First-principles data

| formula | symmetry | system | lab value | method | calculated minimum direct energy gap [eV] |
|---|---|---|---|---|---|
| CdI2-type hafnium diselenide | - | - | smallest direct gap = 2.02 eV (1T, reflectivity) | GW (G₀W₀@PBE) | 2.087 |
| Cu3TaSe2S2 | Cmm2 | +2% biaxial strain in the (001) plane | - | LDA | 2.042 |
| SiC (silicon carbide) | P3m1 | - | SiC (cubic, F-43m): smallest direct gap = 6.0 eV (300 K) | GW (G₀W₀@PBEsol) | 3.842 |
| α-lead difluoride | Pnma | -1% biaxial strain in the (010) plane | unstrained PbF2 (CaF2 type, Fm-3m): band gap = 5.0 eV (approximate) | HSE06@PBE | 5.778 |
| Sc2InAl3N6 | Amm2 | - | - | PBEsol | 0.810 |
| zinc hafnium oxide ZnHfO₃ | R3c | +1.5% shear strain between [11-20] and [0001] | - | PBEsol | 3.531 |
| ordered WSe₁.₅Te₀.₅ | - | 2D form | - | PBE0@PBE | 2.528 |
| strontium rhodium tantalum oxide Sr₄RhTaO₈ | C2/m | - | - | r2SCAN | 1.355 |
| Ga2SeS | P-6m2 | -3.6% biaxial strain in the (0001) plane | - | LDA | 1.976 |
| YNbO₄ (yttrium niobate) | P2/c | -2% biaxial strain in the (010) plane | unstrained YNbO4 (monoclinic fergusonite, C2/c): band gap = 4.55 eV (powder, UV-vis diffuse reflectance) | HSE06@PBE | 5.743 |
| B1 gallium(III) nitride | - | -0.8% uniaxial strain along [111] | unstrained GaN (wurtzite, P63mc): band gap = 3.4 eV (optical) | PW91 | 2.383 |
| Hf₂SnSiO₈ | I4̄m2 | - | - | r2SCAN | 4.197 |
| TiSi2O6 | C222 | at 12 GPa | - | HSE06 | 6.243 |
| ordered Sc₀.₅In₀.₅N | P4/mmm | -3% uniaxial strain along [110], other dimensions held | - | GW (G₀W₀@PBE) | 1.756 |
| Sr₂OS | R3̄m | - | - | r2SCAN | 3.317 |
| 2H-SnS2 | P-3m1 | - | smallest direct gap = 2.88 eV (optical measurement) | PBE+D3(BJ)+SOC | 1.732 |
| Bi₃SbSeTe₅ | Cm | - | - | PBE0@PBE | 0.880 |
| BiSb₅Se₃Te₆ | - | 2D form | - | GLLB-SC | 1.421 |
| Ag₃PS₃ | R3c | - | - | AM05 | 1.698 |
| rubidium scandium fluoride RbScF₄ | P4/mbm | on the lattice of RbAlF4 | - | PBE0 | 9.708 |
| magnesium cadmium telluride MgCd₂Te₃ | P3m1 | -2.4% uniaxial strain along [11-20] | - | HSE06@PBE | 1.724 |
| double perovskite barium zinc tungstate | - | - | - | GW (G₀W₀@PBE) | 4.443 |
| beryllium zinc oxide BeZnO₂ | P3m1 | +1.5% biaxial strain in the (0001) plane | - | WC | 2.123 |
| indium gallium aluminum arsenide InGaAl₈As₁₀ | Cm | -1% biaxial strain in the (100) plane | - | HSE06@PBE | 1.954 |